{"compound": "RuAl2", "space_group": "Fm-3m, no. 225", "method": "GGA-PBEsol", "calculated E_gap [eV]": 0.00, "experimental value": "RuAl2 (Fddd): band gap = 0.3 eV (polycrystal, 95% dense, Arrhenius fit of resistivity above 500 K)"}
{"compound": "indium orthovanadate (InVO4)", "space_group": "Cmcm, no. 63", "method": "SCAN", "calculated E_gap [eV]": 3.66}
{"compound": "tungsten(VI) sulfide (WS3)", "space_group": "Pbcn, no. 60", "system": "at 0.5 GPa", "method": "DD-r2SCANH", "remark": "doubtful: the step to a band edge, which was taken from another method's bands, may not hold here", "calculated E_gap [eV]": 1.27}
{"compound": "Na2LaScTe4", "space_group": "P2/m, no. 10", "system": "on the lattice of Na2YScTe4", "method": "HSE", "calculated E_gap [eV]": 1.46}